First-principles data

We ran HSE06 hybrid DFT on Ga substituting for Si in Ag2ZnSiO4 in I-4 (1 in 4) and found that its computed widest DOS gap near the Fermi level EF is 1.765 eV and its computed occupied-unoccupied gap is 0.000 eV. When Rb2CoS2 in Ibam is calculated with HSE12 (remark: not the ground state), the computed widest DOS gap near the Fermi level EF is 3.524 eV, the computed occupied-unoccupied gap is 3.524 eV and the maximum site-projected spin moment is 2.645 μ_B. We ran HSE06 hybrid DFT on N_{O} (site 1 of 4) in monazite LaCrO4 (1-in-16 replacement) (remark: doubtful) and found that its computed widest DOS gap near the Fermi level EF is 2.303 eV. We ran HSE06 hybrid DFT on NaH2S2O4 in C2, monoclinic and found that its computed widest DOS gap near the Fermi level EF is 5.231 eV and its computed occupied-unoccupied gap is 5.231 eV. We ran HSEsol on Te_{Pb}[0] (site 1 of 4) in Pb4CdSe2Te3 in Cm, monoclinic (simulation box of 30 atoms) and found that its computed widest DOS gap near the Fermi level EF is 0.803 eV and its computed occupied-unoccupied gap is 0.803 eV. We ran DFT-LDA on chalcopyrite ZnGeP2 in I-42d, tetragonal and found that its computed widest DOS gap near the Fermi level EF is 1.164 eV and its computed occupied-unoccupied gap is 1.164 eV. As measured, it has a band gap of 2.0 eV (single crystal, absorption edge and electroreflectance). We ran HSE06 hybrid DFT on In_{Cd} (site 1 of 8) in Cd4S3Se in R3m, rhombohedral (1-in-24 replacement) (remark: doubtful: the cell, or its vacuum, may be too small for this result) and found that its computed widest DOS gap near the Fermi level EF is 0.850 eV. We ran HSE06 hybrid DFT on MgZn3O4 in I4/mmm, tetragonal and found that its computed widest DOS gap near the Fermi level EF is 3.157 eV and its computed occupied-unoccupied gap is 3.157 eV. Measurements on MgZn3O4 (alloy, P63mc) find a band gap of 3.83 eV (film, optical absorption). We ran HSEsol on a sheet of InSbSe3 and found that its computed widest DOS gap near the Fermi level EF is 0.719 eV and its computed occupied-unoccupied gap is 0.719 eV. When InSe3 in P1, triclinic is calculated with SCAN0, the computed widest DOS gap near the Fermi level EF is 2.367 eV and the computed occupied-unoccupied gap is 2.367 eV. We ran r2SCANh on Te_{S} in Li2BaSiSSe3 in Cm, monoclinic (1-in-8 replacement) (remark: doubtful: the cell isn't fully relaxed) and found that its computed widest DOS gap near the Fermi level EF is 2.988 eV and its computed occupied-unoccupied gap is 2.988 eV. When LiLa2FeO6 in R-3, rhombohedral is calculated with DD-PBE0 (remark: not the ground state), the computed widest DOS gap near the Fermi level EF is 1.884 eV, the computed occupied-unoccupied gap is 1.884 eV and the maximum site-projected spin moment is 2.478 μ_B. When tetragonal scheelite BiVO4 is calculated with r2SCAN meta-GGA, the computed widest DOS gap near the Fermi level EF is 2.420 eV and the computed occupied-unoccupied gap is 2.420 eV. We ran DFT-LDA on In_{Ga} (next to 4 As) in Ga3Al3P4As2 in P-4m2, tetragonal (1-in-12 replacement) and found that its computed widest DOS gap near the Fermi level EF is 1.205 eV and its computed occupied-unoccupied gap is 1.205 eV. When ilmenite CdSnO3 in R-3, rhombohedral is calculated with HISS, the computed widest DOS gap near the Fermi level EF is 4.021 eV and the computed occupied-unoccupied gap is 4.021 eV. When CdSnO3 (R-3) is measured, the band gap is 3.07 eV (ilmenite). We ran DFT (PBEsol) on Ag3PO4 in P-1, triclinic and found that its computed widest DOS gap near the Fermi level EF is 0.386 eV and its computed occupied-unoccupied gap is 0.386 eV.